compound; symmetry; case; theory; remark; atomic volume [Å³ per atom]; observed
monoclinic ordered YIn₀.₅Al₀.₅N₂; C2/m; -; PBEsol; -; 12.3; -
cubic CoCuScSn; F4̄3m; -; PBEsol; -; 15.0; -
tetragonal CrPd₃; I4/mmm; (001) in-plane biaxial strain of -2.4%; rMS-RPBEl; doubtful; 14.4; -
Heusler Co₂GaV; -; -; PBEsol; -; 11.5; volume 12.08 Å³/atom (diffraction)
Ga3AlBSb5; R3m; +1% biaxial strain in the (0001) plane; PET-OMat-S (machine-learned potential); -; 28.1; -
monoclinic ordered NbSe₀.₇₅S₁.₂₅; Cm; 58% unlike-species pairs, Cm ordering; rVV10; -; 21.0; -
Cu2Bi2ZrO4SeS; Cmcm; -; MACE-MPA-0 (machine-learned potential); -; 15.1; -
zircon LuO₄V; -; +0.5% uniaxial deformation along [110]; SevenNet-0 (machine-learned potential); -; 13.1; unstrained LuO4V (I41/amd): volume 12.80 Å³/atom (298 K, diffraction)
MgAl2Se2S2; C2; -; MACE-MPA-0+D3(BJ) (machine-learned potential); -; 22.7; -
tetragonal Al₄Co₅NiTi₂; I4/mmm; -; HISS; doubtful: the cells may differ in a second way, such as a distortion that only some of them made, so their differences needn't come from the stated change; 11.6; -
tetragonal Ir₄MnNb₅; P4/mmm; -; r²SCAN; -; 15.6; -
Hf4ScGaN2; P-6m2; +1% uniaxial strain along [1-100]; r²SCAN; -; 16.5; -
triclinic C₉H₁₁NO₃; P1; -; rVV10; -; 9.0; volume 9.32 Å³/atom (173 K, diffraction)
orthorhombic ordered Sn₀.₂₅Ge₀.₇₅Te; Pmmm; pressurized to 1 GPa; MACE-MPA-0 (machine-learned potential); -; 27.9; -
monoclinic C₁₀H₆Ga₂F₄N₄; C2/m; -1.5% uniaxial deformation along [001]; r2SCAN+rVV10; -; 11.5; -
orthorhombic AgIr₃NiRh; Amm2; -; r²SCAN; -; 14.2; -
PbHfS3; R-3; -; r²SCAN; -; 25.2; PbHfS3 (Pnma): volume 23.40 Å³/atom (diffraction)
C12H16Cl2AuN4O2; P-1; -; r2SCAN+D3(BJ); -; 10.0; -
InAl3O6; C2/m; -; TPSS; -; 10.9; -
rhombohedral GeO₃Zr; R3m; -; r2SCAN0; -; 14.1; -
hexagonal Bi₂Ge₃O₉; P6₃/m; (0001) in-plane biaxial strain of +0.5%; r²SCAN; -; 15.1; unstrained Bi2Ge3O9 (P63/m): volume 14.86 Å³/atom (diffraction)
RuWMoO8; Cm; -0.75% biaxial strain in the (100) plane; MACE-MPA-0 (machine-learned potential); -; 13.9; -
tetragonal AgInSe₂; -; (110) in-plane biaxial strain of -0.5%; HSE06; -; 28.1; unstrained AgInSe2 (I-42d): volume 27.27 Å³/atom (diffraction)
TaCoCu4; F-43m; -; MACE-MPA-0 (machine-learned potential); -; 12.3; -
tetragonal Sb₄Sc₅Se; I4/m; -; PET-OMAD-S (machine-learned potential); -; 23.5; -
orthorhombic Ca₂O₃Ta; Immm; pressurized to 4 GPa; mBEEF; -; 12.1; -
monoclinic ordered Ba₀.₇₅Sr₀.₂₅PdTe; C2; (010) in-plane biaxial strain of +0.75%; MACE-MPA-0 (machine-learned potential); -; 30.3; -
chalcopyrite MgP₂Si; -; -; PBEsol; -; 20.7; volume 20.65 Å³/atom (diffraction)
Cd3Zn3SSe5; P3m1; -; HSE06; -; 25.4; -
cubic B₆Sr; Pm3̄m; -1.5% uniaxial deformation along [110]; r2SCAN+D3(BJ); -; 10.3; -
anti-ThCr2Si2-type BiEr₂O₂; -; pressurized to 2.5 GPa; PBEsol; -; 19.0; -
tetragonal AlLaO; P4/nmm; (001) in-plane biaxial strain of -1%; PBEsol; -; 21.6; -